{"formula": "GeSi2N4", "sg": "P21/m", "case": "-1% biaxial strain in the (001) plane", "xc": "GFN1-xTB (tight binding)", "hole effective mass (harmonic mean over directions) [m_0]": 2.132, "strain energy [meV per atom]": 2.239, "mean in-plane stress (negative in compression) [GPa]": -3.077}
{"formula": "B31 NiSi", "case": "uniaxial [010] strain of -0.5%", "xc": "DFT-PBE", "cell parameter a [Å]": 5.207, "cell parameter along the b axis [Å]": 3.324, "c [Å]": 5.643, "crystallographic density Dx [g/cm³]": 5.901, "mean nearest-neighbor separation [Å]": 2.288, "minimum first-shell coordination distance d_min of Ni [Å]": 2.288, "experiment": "NiSi (Pnma): a = 5.175, b = 3.332, c = 5.609 Å (diffraction, on the paper's own axes); unstrained NiSi (orthorhombic, Pnma): density 5.92 g/cm³ (theoretical density)"}
{"formula": "BiInSe3", "case": "sheet, +1.5% biaxial strain in its plane", "xc": "MACE-MPA-0 (machine-learned potential)", "remark": "without LO-TO splitting", "top zone-centre optical mode [cm-1]": 212}
{"formula": "rhombohedral GeBi2Te4", "sg": "R3m", "case": "under biaxial strain of -3% in the (0001) plane", "xc": "optB88-vdW", "strain energy [meV per atom]": 12.39, "mean in-plane stress (negative in compression) [GPa]": -1.968}
{"formula": "tetragonal lanthanum iridium silicide LaIrSi3", "sg": "I4mm", "xc": "RPBE", "V/N [Å³ per atom]": 18.6, "experiment": "volume 17.99 Å³/atom (diffraction)"}
{"formula": "tetragonal cesium lanthanum manganese oxide CsLaMnO4", "sg": "P4/nmm", "xc": "PBE+U", "V/N [Å³ per atom]": 16.4}
{"formula": "monoclinic Si", "sg": "C2/m", "case": "under biaxial strain of +1.6% in the (001) plane", "xc": "GFN1-xTB (tight binding)", "remark": "without LO-TO splitting", "top zone-centre optical mode [cm-1]": 457, "experiment": "unstrained Si (diamond cubic, Fd-3m): highest zone-centre phonon 520 cm⁻¹ (single crystal, micro-Raman)"}
{"formula": "orthorhombic Si3Ge2Sn", "sg": "Imm2", "xc": "DFT-PBEsol", "θD from elastic constants [K]": 388.2}
{"formula": "monoclinic calcium tantalum niobium oxide CaTaNb2O6", "sg": "Cm", "case": "in the unit cell of BaTaNb2O6", "xc": "DFT (LDA)", "theoretical band-gap energy [eV]": 0.00}
{"formula": "orthorhombic holmium iron boride HoFeB4", "sg": "Pbam", "xc": "DFT-PBE", "cell parameter a [Å]": 5.875, "cell parameter along the b axis [Å]": 11.36, "c [Å]": 3.363}
{"formula": "monoclinic PbSi3CGe3", "sg": "Cm", "xc": "DFT-PBE", "remark": "doubtful: it includes the strain energy of another functional's geometry", "E_f [eV atom⁻¹]": 0.29}
{"formula": "rhombohedral YbTlSSe", "sg": "R3m", "xc": "DFT-PBE", "crystallographic density Dx [g/cm³]": 7.754, "mean nearest-neighbor separation [Å]": 2.904}
{"formula": "molybdenum rhenium sulfide MoReS4", "case": "2D form, under an in-plane biaxial strain of -1.5%", "xc": "DFT (LDA)", "electronic DOS in a window of about ±0.2 eV centered on the Fermi energy [states/eV per atom]": 0.455, "strain energy [meV per atom]": 4.534, "average in-plane stress σ2D (+ tensile, − compressive) [N/m]": -2.069}
{"formula": "orthorhombic ordered NbS1.5Te0.5", "sg": "Imm2", "xc": "PBE+D3(BJ)", "V/N [Å³ per atom]": 20.6}
{"formula": "luzonite-type In0.25Ga0.75P", "xc": "GFN1-xTB (tight binding)", "V/N [Å³ per atom]": 23.1}
{"formula": "monoclinic potassium lithium manganese selenide KLiMn3Se6", "sg": "C2", "case": "at 12 GPa", "xc": "DFT-PBEsol", "cell parameter a [Å]": 5.628, "cell parameter along the b axis [Å]": 10.12, "c [Å]": 6.861, "crystallographic density Dx [g/cm³]": 6.189, "mean nearest-neighbor separation [Å]": 2.408, "avg. NN distance at the Se site (3 neighbors) [Å]": 2.372}